Simulation summary

formula	space group	system	experimental value	functional	remark	result
6H-SiC	P6$_3$mc, #186	P63mc starting geometry	-	AM05	-	relative energy E$_{rel}$ (reference: R3m structure) -0.64 meV per atom
auricupride (Cu$_3$Au)	-	-	-	DFT (PBEsol)	-	N(E) within ~0.2 eV of E$_F$ 0.293 states/eV per atom; ⟨v$_F$⟩ 8.556 10⁵ m/s
HfTa$_3$Si$_4$	Pmm2, #25	-	-	DFT (PBEsol)	-	N(E) within ~0.2 eV of E$_F$ 0.460 states/eV per atom
Ga$_2$AlP$_3$	I$\bar{4}$m2, #119	-	-	DFT (PBE)	-	average volume per atom 20.9 Å3/atom
ordered WSe$_{0.5}$Te$_{1.5}$	P3m1, #156	-	-	HSE03	-	computed minimum direct energy gap 0.681 eV
TiGeN$_2$O	Cm, #8	shear strain of +4.5% between the [001] and [010] directions	-	PET-MAD-S 1.6 (machine-learned potential)	-	E$_{strain}$ 2.649 meV per atom; σ$_{shear}$ 1.352 GPa
LiH$_2$OCl	Cmcm, #63	-	volume = 11.26 Å³/atom (173 K, diffraction)	DFT (PBE)	-	average volume per atom 11.5 Å3/atom
Nb$_3$W$_3$PtAl	R3, #146	-	-	SevenNet-l3i5 (machine-learned potential)	-	min. optical phonon freq. at Γ (imag. as negative) 70.95 cm⁻¹
SnGeN2	I-42d	-	-	DFT-LDA	doubtful	N(E) within ~0.2 eV of E$_F$ 0.042 states/eV per atom
ordered ZnS$_{0.5}$Te$_{0.5}$	P3m1, #156	shear strain of +1.12% between the [1$\bar{1}$00] and [11$\bar{2}$0] directions	-	Stillinger-Weber (force field)	-	E$_{strain}$ 0.404 meV per atom; σ$_{shear}$ 0.471 GPa
TaSbO5	Cmcm	-	-	HSE06@PBE	-	computed band gap E$_g$ 2.64 eV
β-LiGaO$_2$	-	-	-	MS2	doubtful: it includes the strain energy of another functional's geometry	formation energy -1.99 eV atom⁻¹
IrAg	R$\bar{3}$m, #166	-	-	DFT (PBE)	-	crystal density 15.73 g/cc; avg. NN distance r$_{NN}$ 2.764 Å; unit-cell edge length a 2.764 Å; length of lattice vector c 14.37 Å; average nearest-neighbor distance at the 12-coordinate Ir site 2.821 Å
GdFeNi$_3$B	P6/mmm, #191	-	-	PBE+U	-	average volume per atom 12.8 Å3/atom
ordered AlP$_{0.25}$As$_{0.5}$Sb$_{0.25}$	Pmm2, #25	under biaxial strain of +3% in the (001) plane, other dimensions fixed	-	DFT (PBEsol)	-	conduction-band effective mass 0.20 m0
In$_4$Al$_2$P$_3$Sb$_3$	Cm, #8	-	-	HSE06 hybrid DFT	-	computed minimum direct energy gap 0.820 eV
CuAuSb	P4/nmm, #129	-	-	PET-OMat-S (machine-learned potential)	-	average volume per atom 20.9 Å3/atom
ordered Sc$_{0.5}$In$_{0.25}$Al$_{0.25}$N	Pmmm, #47	-	-	DFT (PBEsol)	without LO-TO splitting	highest optical phonon frequency at Γ 651 cm⁻¹
PbCdSe2	P-6m2	on the lattice of PbZnSe2	-	rev-vdW-DF2	-	N(E) within ~0.2 eV of E$_F$ 0.413 states/eV per atom
rock-salt SrSe	Fm$\bar{3}$m, #225	at 4 GPa	SrSe (Fm-3m) at ambient pressure: volume = 30.23 Å³/atom (diffraction)	rSCAN	-	average volume per atom 28.6 Å3/atom
LaNi$_2$Si$_2$	I4/mmm, #139	-	-	r2SCAN meta-GGA	doubtful: it includes the strain energy of another functional's geometry	formation energy -0.79 eV atom⁻¹
orthorhombic tridymite (SiO$_2$)	C222$_1$, #20	ε_[100] = +1%, uniaxial	-	DFT (PBE)	doubtful	direction-averaged hole mass m$_h$ (harmonic mean) 2.262 m0
Cs$_3$Sr	Pm$\bar{3}$m, #221	-	-	MACE-MPA-0 (machine-learned potential)	-	bulk modulus K 3 GPa
ordered Hf$_{0.25}$Ti$_{0.75}$O$_2$	P$\bar{4}$2m, #111	-	-	DFT (PBEsol)	-	conduction-band effective mass 1.81 m0
Co$_2$PdSi$_6$	P$\bar{3}$m1, #164	-	-	PET-OMat-S (machine-learned potential)	-	G$_{VRH}$ 45.94 GPa; isotropic Young's modulus in the Voigt–Reuss–Hill (VRH) scheme 124.3 GPa; elastic modulus C$_{11}$ 206.7 GPa; elastic modulus C$_{12}$ 108.8 GPa; elastic modulus C$_{13}$ 113.9 GPa; elastic modulus C$_{33}$ 179.2 GPa
Y$_3$In$_5$N$_8$	Cmm2, #35	-	-	DFT-LDA	-	first-shell N bond distance (max.) 2.409 Å
Sr$_2$PdO$_3$	Immm, #71	under biaxial strain of +1.5% in the (100) plane, other dimensions fixed	-	MACE-MPA-0 (machine-learned potential)	-	E$_{strain}$ 5.801 meV per atom; average in-plane stress (tensile positive) 3.808 GPa
trigonal Se	-	-	volume = 27.10 Å³/atom (diffraction)	PBE+D3(BJ)	-	average volume per atom 24.2 Å3/atom
ordered Si$_{1.5}$Ge$_{1.5}$N$_4$	Pm, #6	-2.4% (001) biaxial strain	-	PBE0@PBE	-	computed minimum direct energy gap 5.532 eV
InGa5N6	Cm	+1.5% biaxial strain in the (001) plane	-	HSE06@PBE	-	computed band gap E$_g$ 2.38 eV
ordered SrHf$_{0.5}$Ti$_{0.5}$O$_3$	Pmm2, #25	+1.5% (001) biaxial strain	-	DFT (PBEsol)	doubtful	direction-averaged hole mass m$_h$ (harmonic mean) 1.429 m0
Na2FeO4	Cmcm	-1.6% biaxial strain in the (001) plane	-	DFT (PBE)	-	average volume per atom 13.9 Å3/atom